Within r2SCAN, AgBS2 (space group I-42d) (biaxially strained by -1% in the (001) plane) is found to have a unit cell dimension a of 5.436 Å, a unit-cell edge length c of 8.673 Å, a mass density of 4.737 g/cc, an average nearest-neighbor distance of 2.093 Å, a minimum first-shell distance around B of 1.947 Å and a largest B–ligand distance in the first coordination shell of 1.947 Å.

diindium pentatelluride (space group C2/m) (+0.75% axial strain in the [010] direction) was studied in r²SCAN+D3(BJ), where its unit cell dimension a equals 13.62 Å, its b-axis length equals 4.364 Å, its unit-cell edge length c equals 9.949 Å, its mass density equals 5.899 g/cc, its average nearest-neighbor distance equals 2.817 Å and its minimum first-shell distance around Te equals 2.742 Å.

SrCaO4 (space group P2/c) was studied in HSE06, where its unit cell dimension a equals 6.952 Å, its b-axis length equals 3.761 Å, its unit-cell edge length c equals 7.206 Å, its mass density equals 3.812 g/cc, its average nearest-neighbor distance equals 1.801 Å and its conventional unit cell angle β equals 117.6 degrees.

InHI (space group Immm) was studied in PBEsol, where its unit cell dimension a equals 4.717 Å, its b-axis length equals 4.821 Å, its unit-cell edge length c equals 15.12 Å, its mass density equals 4.687 g/cc and its average nearest-neighbor distance equals 2.341 Å.

Within r2SCAN, Cu3CdZn2O6 (space group P3m1) is found to have a unit cell dimension a of 3.236 Å, a unit-cell edge length c of 16.14 Å, a mass density of 6.009 g/cc and an average nearest-neighbor distance of 1.967 Å.

LaAg2Al2 (space group I4/mmm) (+3% axial strain in the [110] direction) was studied in r2SCAN, where its unit cell dimension a equals 4.585 Å, its unit-cell edge length c equals 10.34 Å, its mass density equals 6.250 g/cc, its average nearest-neighbor distance equals 2.766 Å, its minimum first-shell distance around La equals 3.429 Å and its largest La–ligand distance in the first coordination shell equals 3.542 Å.

indium nitride (space group F-43m) (+1.2% axial strain in the [111] direction) was studied in r2SCAN, where its unit cell dimension a equals 5.015 Å, its mass density equals 6.787 g/cc, its average nearest-neighbor distance equals 2.170 Å, its minimum first-shell distance around In equals 2.170 Å, its largest In–ligand distance in the first coordination shell equals 2.177 Å and its mean transverse normal strain equals -0.293 %. Experimentally, unstrained InN (cubic, F-43m) has a = 4.98 Å (300 K) and a density of 6.97 g/cm³ (X-ray).

MgCdSeS (space group Pmm2) was studied in HSE06, where its unit cell dimension a equals 3.865 Å, its b-axis length equals 5.450 Å, its unit-cell edge length c equals 7.749 Å, its mass density equals 5.040 g/cc, its average nearest-neighbor distance equals 2.691 Å and its minimum first-shell distance around Se equals 2.672 Å.

magnesium phosphide (space group P-3m1) was studied in PBEsol, where its unit cell dimension a equals 4.136 Å, its unit-cell edge length c equals 6.481 Å, its mass density equals 2.332 g/cc and its average nearest-neighbor distance equals 2.579 Å. As measured, Mg3P2 (Ia-3) has a density of 2.055 g/cm³.

Within PBEsol, AuAsO2 (space group P2_1/m) (biaxially strained by -1.6% in the (001) plane) is found to have a unit cell dimension a of 6.020 Å, a b-axis length of 3.012 Å, a unit-cell edge length c of 6.701 Å, a mass density of 8.831 g/cc, an average nearest-neighbor distance of 1.913 Å and a minimum first-shell distance around Au of 2.042 Å.

Cs2NaCdF6 (space group Fm-3m) was studied in r2SCAN, where its unit cell dimension a equals 8.917 Å, its mass density equals 4.826 g/cc, its average nearest-neighbor distance equals 2.365 Å, its minimum first-shell distance around Cs equals 3.154 Å and its largest Cs–ligand distance in the first coordination shell equals 3.154 Å.

RuGa2 (space group Fddd) (under 1.5 GPa) was studied in HSE06, where its unit cell dimension a equals 4.711 Å, its b-axis length equals 8.138 Å, its unit-cell edge length c equals 8.660 Å, its mass density equals 9.624 g/cc, its average nearest-neighbor distance equals 2.549 Å and its minimum first-shell distance around Ru equals 2.549 Å. In the lab, RuGa2 (orthorhombic TiSi2 type, Fddd) shows a = 8.19, c = 8.712 Å (ceramic, powder XRD, on the paper's own axes).